Calculated properties

formula; space group; system; method; remark; result; experimental value
Cd3Sb2; Pn-3m; -; PET-OMAD-S (machine-learned potential); -; volume 30.0 Å³ per atom; -
bismuth selenide; -; ultrathin sheet; WC; -; CBM depth below vacuum 5.15 eV; -
Ag3Sb; Pmm2; -2% uniaxial strain parallel to [001]; optB88-vdW; -; volume 20.8 Å³ per atom; unstrained Ag3Sb (Pmm2): volume = 18.93 Å³/atom (diffraction)
Ti3Hf2C2N3; I4/mmm; +1.6% biaxial strain parallel to (001); optB86b-vdW; -; volume 11.0 Å³ per atom; -
TiZrC2; P4/mmm; -; revPBE; -; elastic Debye temperature θD 772.3 K; -
Sn2GeSiO8; Cmm2; -4.5% uniaxial strain along [001]; GGA-PBEsol; -; "longest O bond length in the first coordination shell 2.046 Å; mean strain normal to the load axis 1.642 %"; -
tetragonal NaNbO3; P4/mbm; -; PET-OMAD-S+D3(BJ) (machine-learned potential); -; volume 11.6 Å³ per atom; NaNbO3 (Pbcm): volume = 11.88 Å³/atom (diffraction)
YSc2In3N6; I4mm; -; HSE; doubtful: it includes the strain energy of another functional's geometry; energy relative to the P4mm ordering with 40% unlike pairs -4.151 meV atom⁻¹; -
TiSiC2; P63mc; +3% biaxial strain parallel to (0001); GGA-PBE; -; volume 12.2 Å³ per atom; -
In8SeS4Te3; Cmm2; -; PET-MAD-S 1.6 (machine-learned potential); -; wavenumber of the lowest-lying optical phonon at the Brillouin zone centre (negative if imaginary) -41.54 1/cm; -
Sn2AsBr; Amm2; -1.5% uniaxial strain parallel to [100]; DFT-LDA; -; volume 25.9 Å³ per atom; -
stannite Cu2HgGeS4; -; +2.25% biaxial strain parallel to (001); DFT-LDA; -; wavenumber of the lowest-lying optical phonon at the Brillouin zone centre (negative if imaginary) 43.51 1/cm; -
ordered Ga0.75Al0.25N; Cm; -; GGA-PBEsol; -; computed electronic band gap 2.37 eV; Ga0.75Al0.25N (alloy, amorphous): optical gap = 4.1 eV (film, from transmission cutoff near 300 nm, UV-visible transmission)
Co4AgCu3; I4/mmm; +0.8% uniaxial strain parallel to [001]; optB86b-vdW; -; computed electronic band gap 0.00 eV; -
ordered NaBr0.75Cl0.25; Pm-3m; biaxially strained by +2% in the (001) plane, cell otherwise fixed; DFT-LDA; -; computed minimum direct band gap 4.142 eV; -
molybdenum diselenide; -; ultrathin sheet, ΔL/L0 = +2.4% along the in-plane direction orthogonal to a shortest lattice vector, other dimensions clamped; GFN1-xTB (tight binding); -; wavenumber of the lowest-lying optical phonon at the Brillouin zone centre (negative if imaginary) 135.9 1/cm; -